| Formula | Symmetry | observed | Functional | Result |
|---|---|---|---|---|
| VMnF₅ | C2/c | - | r2SCAN+U shifted to the HSE06 gap | index of refraction for c-polarized light (589 nm) 1.48; refractive index along the b axis at 589 nm 1.54; refractive index at 589 nm normal to the bc plane 1.59 |
| WCaO₄ | Cmc2₁ | WCaO4 (I41/a): refractive index 1.918 (powder, at 589 nm, in the basal plane, grain immersion in white light), refractive index 1.937 (single crystal, at 589 nm, along c, 298 K) | r2SCAN shifted to the HSE06 gap | refractive index for 589 nm light polarised parallel to the a-axis 2.23; refractive index along the b axis at 589 nm 2.28; index of refraction for c-polarized light (589 nm) 2.22 |
| FeTeS | Pmn2₁ | - | r2SCAN shifted to the HSE06 gap | refractive index for 589 nm light polarised parallel to the a-axis 4.57; refractive index along the b axis at 589 nm 5.02; index of refraction for c-polarized light (589 nm) 5.31 |
| PbB2S4 | Cccm | - | r2SCAN shifted to the HSE06 gap with spin–orbit coupling | refractive index for 589 nm light polarised parallel to the a-axis 2.78; refractive index along the b axis at 589 nm 2.96; index of refraction for c-polarized light (589 nm) 2.95 |
| Fr₂PoO₃ | P3̄ | - | r2SCAN+rVV10 shifted to the HSE06 gap | n(E ⊥ c) at 589 nm 1.92; index of refraction for c-polarized light (589 nm) 1.84 |
| VNiNa₂F₇ | Imma | - | r2SCAN+U shifted to the HSE06 gap | refractive index for 589 nm light polarised parallel to the a-axis 1.47; refractive index along the b axis at 589 nm 1.47; index of refraction for c-polarized light (589 nm) 1.46 |
| BiCsGeCl₆ | P312 | - | r2SCAN shifted to the HSE06 gap with spin–orbit coupling | n(E ⊥ c) at 589 nm 1.99; index of refraction for c-polarized light (589 nm) 1.96 |
| CoCr₂Ti₃P₆O₂₄ | P1 | - | r2SCAN+U shifted to the HSE06 gap | RI at 589 nm (vibration direction 47° from b) 1.70; principal index of refraction at λ = 589 nm with vibration direction 30° from c 1.85; RI at 589 nm (vibration direction 55° from b) 1.95 |
| C₁₃H₁₆N₂O₃ | P1̄ | - | r2SCAN+rVV10 shifted to the HSE06 gap | principal index of refraction at λ = 589 nm with vibration direction 35° from c 1.66; principal refractive index at 589 nm (33° from a) 1.76; RI at 589 nm (vibration direction 37° from b) 2.08 |
| TcIBr₃ | Cc | - | r2SCAN+rVV10 shifted to the HSE06 gap | RI at 589 nm (vibration direction 46° from b) 3.30; RI at 589 nm (vibration direction 47° from b) 3.37; principal refractive index at 589 nm (26° from a) 3.57 |
| ZnLiNa₃TeO₆ | C2 | - | r2SCAN shifted to the HSE06 gap | refractive index n for 589 nm light polarised normal to (001) 1.74; refractive index along the b axis at 589 nm 1.79; refractive index for 589 nm light polarised parallel to the a-axis 1.79 |
| Pb2HgF6 | Immm | - | r2SCAN shifted to the HSE06 gap | refractive index for 589 nm light polarised parallel to the a-axis 1.83; refractive index along the b axis at 589 nm 1.84; index of refraction for c-polarized light (589 nm) 1.85 |
| C₈H₁₇NO₂ | P2₁ | - | r2SCAN+rVV10 shifted to the HSE06 gap | refractive index at 589 nm for light polarized nearly perpendicular to the ab plane 1.58; principal refractive index at 589 nm (7° from a) 1.59; refractive index along the b axis at 589 nm 1.62 |
| Hg₂SiF₆ | P1̄ | - | r2SCAN+rVV10 shifted to the HSE06 gap | principal refractive index at 589 nm (40° from a) 1.69; RI at 589 nm (vibration direction 52° from b) 1.71; RI at 589 nm (vibration direction 39° from b) 2.06 |
| CrCaF₅ | P2₁/c | - | r2SCAN+U shifted to the HSE06 gap | principal index of refraction at λ = 589 nm with vibration direction 3° from c 1.48; refractive index at 589 nm nearly normal to the bc plane 1.50; refractive index along the b axis at 589 nm 1.50 |
| AlNaF₅ | C2/c | - | r2SCAN shifted to the HSE06 gap | refractive index at 589 nm normal to the bc plane 0.11; refractive index along the b axis at 589 nm 0.14; index of refraction for c-polarized light (589 nm) 1.24 |